{"compound": "tin carbide", "space_group": "P42/mnm", "method": "DFT-r2SCAN", "remark": "without LO-TO splitting", "highest-frequency Γ mode without LO–TO splitting [cm⁻¹]": 694}
{"compound": "ε-indium monoselenide", "system": "+1.5% strain along [11-20], no Poisson relaxation", "method": "HSE06+D3", "remark": "without LO-TO splitting", "highest-frequency Γ mode without LO–TO splitting [cm⁻¹]": 226, "observed": "unstrained InSe (P-6m2): highest zone-centre phonon 226 cm⁻¹ (Raman scattering)"}
{"compound": "AlN", "space_group": "P63/mmc", "method": "DFT-HSE06", "remark": "without LO-TO splitting", "highest-frequency Γ mode without LO–TO splitting [cm⁻¹]": 807, "observed": "AlN (F-43m): highest zone-centre phonon 646 cm⁻¹ (film, infrared spectroscopic ellipsometry)"}
{"compound": "HfTiMoCu", "space_group": "P4mm", "method": "DFT-PBEsol", "remark": "without LO-TO splitting", "highest-frequency Γ mode without LO–TO splitting [cm⁻¹]": 277}
{"compound": "NiZnTe", "space_group": "P4/nmm", "method": "MACE-MPA-0 (machine-learned potential)", "remark": "without LO-TO splitting", "highest-frequency Γ mode without LO–TO splitting [cm⁻¹]": 137}
{"compound": "CuGePS", "space_group": "R3m", "system": "+1.12% shear strain between [1-100] and [11-20]", "method": "DFT-PBEsol", "remark": "without LO-TO splitting", "highest-frequency Γ mode without LO–TO splitting [cm⁻¹]": 397}
{"compound": "MgHg3SeTe2S", "space_group": "Pm", "method": "DFT-PBEsol", "remark": "without LO-TO splitting", "highest-frequency Γ mode without LO–TO splitting [cm⁻¹]": 338}
{"compound": "Mg2Cd2HgSe5", "space_group": "Imm2", "method": "DFT-PBEsol", "remark": "without LO-TO splitting", "highest-frequency Γ mode without LO–TO splitting [cm⁻¹]": 285}
{"compound": "HfZrS2Te2", "space_group": "P3m1", "method": "optPBE-vdW", "remark": "without LO-TO splitting", "highest-frequency Γ mode without LO–TO splitting [cm⁻¹]": 285}
{"compound": "GaAl3N3P", "space_group": "Amm2", "system": "at 6 GPa", "method": "DFT-r2SCAN", "remark": "without LO-TO splitting", "highest-frequency Γ mode without LO–TO splitting [cm⁻¹]": 640}
{"compound": "anatase (titania)", "system": "(001) in-plane biaxial strain of -0.8%", "method": "DFT-PBEsol", "remark": "without LO-TO splitting", "highest-frequency Γ mode without LO–TO splitting [cm⁻¹]": 641, "observed": "unstrained TiO2 (anatase, I41/amd): highest zone-centre phonon 639 cm⁻¹ (powder, Raman)"}
{"compound": "NbPtGe", "space_group": "P21/m", "method": "DFT-HSE06", "remark": "without LO-TO splitting", "highest-frequency Γ mode without LO–TO splitting [cm⁻¹]": 263}